Calculated properties

Ti3Ta3Al2C4 (P-3m1, no. 164) by GGA-PBEsol -> volume per atom 12.7 Å3/atom
B4 MgO by GGA-PBE -> volume per atom 12.1 Å3/atom [experimental value: MgO (Fm-3m): volume 9.35 Å³/atom (300 K, diffraction)]
AgAu4Sb (P-6m2, no. 187) by GGA-PBE -> volume per atom 19.4 Å3/atom
SiSn (F-43m) by GFN1-xTB (tight binding) -> volume per atom 27.4 Å3/atom
AuCu2I3 (P3m1, no. 156), +2.4% [11-20] uniaxial strain by PBE+D4 -> volume per atom 29.3 Å3/atom
TlGaSSe (R3m, no. 160) by GGA-PBE -> volume per atom 24.2 Å3/atom
LiNbO3 (C2/m), +1% biaxial strain in the (001) plane by MACE-MPA-0+D3(BJ) (machine-learned potential) -> volume per atom 12.2 Å3/atom [experimental value: unstrained LiNbO3 (R3c): volume 10.63 Å³/atom (293 K, diffraction)]
Ge7Si (P3m1) by GGA-PBE -> volume per atom 23.6 Å3/atom
TaWS2Se2 (P3m1, no. 156) by DFT-LDA -> volume per atom 18.7 Å3/atom
Mg2SnGeO6 (R3, no. 146), +0.8% [1-100] uniaxial strain by MACE-MPA-0 (machine-learned potential) -> volume per atom 10.9 Å3/atom
pyrochlore La2Ti2O7 (Fd-3m) by PET-OMat-S (machine-learned potential) -> volume per atom 13.1 Å3/atom [experimental value: La2Ti2O7 (P21): volume 12.65 Å³/atom (diffraction)]
pyrochlore Yb2Ti2O7, under biaxial strain of +3% in the (001) plane by PET-OMat-S+D3(BJ) (machine-learned potential) -> volume per atom 11.8 Å3/atom [experimental value: unstrained Yb2Ti2O7 (Fd-3m): volume 11.68 Å³/atom (diffraction)]